When TaHf3C4 (#221) is calculated with r²SCAN+SOC, the atomic volume is 12.1 Å^3/atom.
We ran SevenNet-0 (machine-learned potential) on Ba2ScO4 (#139) and found that its atomic volume is 17.1 Å^3/atom.
When Cu2MnSiSe4 (I-42m) (+0.8% biaxial strain in the (001) plane) is calculated with PBEsol, the max. atomic spin moment ms is 4.183 μ_B, the energy relative to the unstrained structure is 0.664 meV per atom and the direction-averaged in-plane stress σip (positive for tension) is 0.631 GPa.
We ran LDA on orthorhombic iron(II) disulfide (at 8 GPa) and found that its atomic volume is 12.2 Å^3/atom. Measurements on FeS2 (Pnnm) at ambient pressure find a volume of 13.61 Å³/atom (diffraction).
When TaMoSSe3 (#156) is calculated with r²SCAN+rVV10, the atomic volume is 20.8 Å^3/atom.
We ran PET-MAD-S 1.6 (machine-learned potential) on RbNaPtC2 (P3m1) and found that its VRH shear modulus G is 16.85 GPa, its polycrystalline Young's modulus (Hill) is 44.72 GPa, its elastic stiffness coefficient c11 is 40.76 GPa, its elastic stiffness coefficient c12 is 22.73 GPa, its elastic stiffness coefficient c13 is 11.01 GPa and its elastic stiffness coefficient c33 is 330.9 GPa.
When CdSnZn2Te4 (#12) (+3% biaxial strain in the (010) plane, other dimensions held) is calculated with PET-OMat-S (machine-learned potential), the energy relative to the unstrained structure is 14.57 meV per atom and the direction-averaged in-plane stress σip (positive for tension) is 2.572 GPa.
When L12 TiPt3 (+1% uniaxial strain along [111]) is calculated with PBEsol, the atomic volume is 14.9 Å^3/atom. In experiments on unstrained TiPt3 (Pm-3m), the volume is 14.80 Å³/atom (diffraction).